Calculated properties

According to LDA, SnGe2STe2 in #156 (at 1 GPa) has a computed band gap of 0.47 eV.

At the r2SCAN level, Rb4AlGa3Si2Ge2 in Imm2 shows a volume of 29.9 Å³ per atom.

At the LDA+U level, KCuCdS2 in Cmme shows a mean electronic relative permittivity of 5.249 and a long-wavelength refractive index (mean over directions) of 2.291.

According to PBEsol, CdCo2P2 in #139 (remark: without LO-TO splitting) has a top optical phonon of 480 cm⁻¹.

According to PBEsol+DMFT, C54 titanium disilicide (-1.6% (100) biaxial strain) has a largest lasting moment of a d shell in the paramagnet of 0.071 μB, a largest instantaneous moment of a d shell of 1.639 μB and a mass enhancement of the quasiparticles of 1.092.

According to PBEsol, In2AlGaPAs3 in #8 (remark: without LO-TO splitting) has a top optical phonon of 383 cm⁻¹.

At the r2SCAN+D3(BJ) level, Na2CsNbO4 in #121 (lattice fixed to that of Na2TlNbO4) shows a computed smallest direct gap of 4.824 eV.

According to LDA, Hg2ZnSe3 in #156 (at 8 GPa) (remark: without LO-TO splitting) has a top optical phonon of 267 cm⁻¹.

At the HSE06 level, MoSiB4 in #71 (lattice fixed to that of MoAlB4) shows a density of states within about 0.2 eV of the Fermi level of 0.214 states/eV per atom.

According to LDA, NbMoAs2 in #156 has a volume of 16.3 Å³ per atom.

According to r2SCAN, B2AsP in R3m (2 + 2 superlattice) has a volume of 12.7 Å³ per atom.

According to SevenNet-l3i5 (machine-learned potential), RuAuBi2O6 in #146 (remark: without LO-TO splitting) has a top optical phonon of 492 cm⁻¹.

At the BEEF-vdW level, PbSi7C2Ge6 in Imm2 (+1.6% uniaxial strain along [001]) shows a density of states within about 0.4 eV of the Fermi level of 0.214 states/eV per atom.

At the r2SCAN level, In5Al2As5P2 in #160 (remark: doubtful) shows a lattice thermal conductivity along the c axis at 300 K of 12.21 W/(m K).

At the PET-OMat-S (machine-learned potential) level, Ta5Au in #12 shows an energy of formation of -0.06 eV per atom.

According to PBEsol, Mn3Co4Sn in #139 has a net moment of 1.62 μB per atom.

According to rigid-ion Morse (force field), CoSnO3 in R-3 (remark: without LO-TO splitting) has a top optical phonon of 744 cm⁻¹.

According to optB88-vdW, Sr2InSbO6 in #12 has a mean electron mass of 0.37 electron masses.

At the LDA level, CaAs2O6 in #12 shows a mean electron mass of 0.52 electron masses.

In experiments on Li3As (P63/mmc), the formation enthalpy is -340 kJ/mol. According to BEEF-vdW, Li3As in P63/mmc has an energy of formation of -0.72 eV per atom.

According to r2SCAN, Ra4S3O in C2/m has a lowest optical phonon at the zone centre (negative if imaginary) of -34.17 cm⁻¹, a mean electronic relative permittivity of 4.515 and a long-wavelength refractive index (mean over directions) of 2.125.

At the WC level, CaMnF6 in R-3 (+1.5% biaxial strain in the (0001) plane, other dimensions held) shows a largest spin moment on one atom of 2.649 μB.

According to PBEsol, Mn4Pd3Cu in #123 (remark: not the ground state) has a net moment of 2.11 μB per atom.

At the LDA level, Zn2Sn2S3Se in #8 (remark: doubtful: it includes the strain energy of another functional's geometry) shows an energy of formation of -0.56 eV per atom.

According to LDA, KInO2 in #194 (remark: doubtful) has a hole mass (harmonic mean over directions) of 1.671 m_e.

When TiNi2Sn (Fm-3m) is measured, the volume is 14.11 Å³/atom (diffraction). According to LDA, L21 TiNi2Sn has a volume of 13.3 Å³ per atom.

At the HSEsol level, K2Te5 in C2/m shows a computed band gap of 0.61 eV.

According to PBEsol, Cu2CdTiS4 in I-42m (-1.5% uniaxial strain along [100]) has a lowest optical phonon at the zone centre (negative if imaginary) of 57.22 cm⁻¹.

According to r2SCAN, Ta2Ge in #140 has a volume of 16.7 Å³ per atom.

According to PET-OMat-S (machine-learned potential), Sc3Cu2Al in #123 (remark: without LO-TO splitting) has a top optical phonon of 277 cm⁻¹.

According to r2SCAN+D3(BJ), Bi2STeI2 in P3m1 has a lowest optical phonon at the zone centre (negative if imaginary) of 16.15 cm⁻¹.

At the HSE06 level, NiAg2In4 in R-3m shows a lowest optical phonon at the zone centre (negative if imaginary) of 58.95 cm⁻¹.